Simulation summary

We ran r2SCAN+rVV10 on C6 La2 Sb1 (P-3m1) and found that its net magnetic moment μ is 0.00 μB per atom.
We ran r²SCAN on TaMnGe (P-62m) and found that its formation energy from the elements is -0.34 eV per atom.
When F5 Fe1 Mn2 O1 (P-42_1m) (element: Mn) is calculated with r2SCAN+U+V (U and V by linear response), the r2SCAN+U+V max. site moment is 4.27 μ_B.
When Ag2 Cu1 Nb1 Se4 (I222) is calculated with HSE06, the calculated minimum direct band gap is 2.02 eV.
When Fe2 Li3 O5 (C2/m) is calculated with r²SCAN, the volume per atom is 8.5 A^3/atom.
We ran r²SCAN on C4 Sc3 Ta1 (Pm-3m) and found that its volume per atom is 12.0 A^3/atom.
We ran r²SCAN on Ba1 Ni2 Sb2 (P4/nmm) and found that its bulk elastic modulus is 75 GPa.
When Al1 O4 P1 (C222) is calculated with HSE06, the net magnetic moment μ is 0.00 μB per atom.
When Ag1 Sc1 Te6 Ti2 (P-31m) is calculated with PBEsol, quasi-harmonic to first order, the α_L (directional mean, 300 K, PBEsol) is 16.8 ppm/K, the average Grüneisen parameter at 300 K (PBEsol) is 1.43, the a-axis thermal expansion coefficient at 300 K (PBEsol) is 15.5 ppm/K, the PBEsol linear thermal expansion coefficient along the b axis at 300 K is 15.5 ppm/K and the PBEsol linear thermal expansion coefficient along the c axis at 300 K is 19.6 ppm/K.
We ran PBE on B3 La1 O6 (Cccm) and found that its net magnetic moment μ is 0.00 μB per atom.
When Al5 Fe11 O24 (P1) is calculated with r²SCAN, the ρ is 4.63 g/cm3, the energy above the convex hull of competing phases is 52 meV atom⁻¹ and the cohesive energy per atom is 5.58 eV per atom.
We ran r2SCAN+U on Li2MnVF6 (R3) and found that its energy by which FM order is favored over the best competing order is -44 meV per magnetic atom.
When Zr3Ni3Sb4 (I-43d) is calculated with PBE, the net magnetic moment μ is 0.00 μB per atom.
We ran r2SCAN+rVV10 on Zn2NBr (I-42d) and found that its volume per atom is 17.4 A^3/atom.
We ran r²SCAN on Ca1 N3 O1 Y3 (P4/mmm) and found that its volume per atom is 14.5 A^3/atom.
When RbAl2F7 (P4/mmm) is calculated with HSE06, the calculated energy gap is 9.58 eV.
When F6 H1 Li5 (P1) is calculated with the Bethe-Salpeter equation (on r2SCAN's bands), the S_1 exciton binding energy (BSE) is 1.961 eV, the energy of the first bright exciton relative to the lowest singlet exciton is 0.000 meV, the total oscillator strength of the lowest bright exciton is 2.78 per nm³, the lowest bright exciton oscillator strength for optimally polarised light is 8.4 per nm³ and the singlet–triplet energy gap ΔE_ST is 224.0 meV.
We ran r2SCAN+U fit to orders, Monte Carlo on perovskite KNiF3 (transition: Néel) and found that its T_N (fit to magnetic configurations) is 193 K. In experiments on it, the Néel temperature is 246 K (perovskite, single crystal).
When Rb2SnI4 (Cmce) is calculated with HSE06, the calculated energy gap is 1.52 eV.
We ran PBE on NaTa2H7 (Cmcm) and found that its volume per atom is 8.1 A^3/atom.
When Li1 Mn1 O6 Pd2 (C2/m) is calculated with r2SCAN+U, the ρ is 5.33 g/cm3 and the energy above the convex hull of competing phases is 76 meV atom⁻¹.
We ran r²SCAN on K1 O5 Ta1 Te1 (C2/m) and found that its bulk elastic modulus is 31 GPa.
We ran r²SCAN on Hf1 O2 (P6_3/mmc) and found that its volume per atom is 26.7 A^3/atom. Experimentally, Hf1 O2 (P21/c) has a volume of 11.53 Å³/atom (diffraction).
When Cl4 Te4 Zr3 (P3m1) is calculated with HSE06, the calculated energy gap is 1.01 eV.
We ran r²SCAN on Ge3 Hf3 Zr2 (Cmcm) and found that its formation energy from the elements is -0.80 eV per atom.
We ran r2SCAN+rVV10 on KNi2AlO6 (Cmcm) and found that its bulk elastic modulus is 78 GPa.
When Gd1 I5 Na2 (C2/m) is calculated with r2SCAN+rVV10, the formation energy from the elements is -1.48 eV per atom.
When O7 S2 Zn1 (C2) is calculated with PBE, the formation energy from the elements is -1.25 eV per atom.
When KTlSe2 (I4/mcm) is calculated with HSE06, the calculated minimum direct band gap is 2.02 eV, the ρ is 5.56 g/cm3 and the energy above the convex hull of competing phases is -34 meV atom⁻¹.
We ran r2SCAN+U+rVV10 on H2 Mg1 O2 (Cmc2_1) and found that its formation energy from the elements is -1.89 eV per atom. When H2 Mg1 O2 (brucite, P-3m1) is measured, the formation enthalpy is -924.5 kJ/mol, or -1.9164 eV/atom (298 K, calorimetry).
We ran r2SCAN+rVV10 on Cl6 Na1 Nb1 (P312) and found that its calculated energy gap is 2.52 eV.
We ran rev-vdW-DF2 on Br2 N2 Os1 (Immm) and found that its ρ is 6.06 g/cm3 and its energy above the convex hull of competing phases is -19 meV atom⁻¹.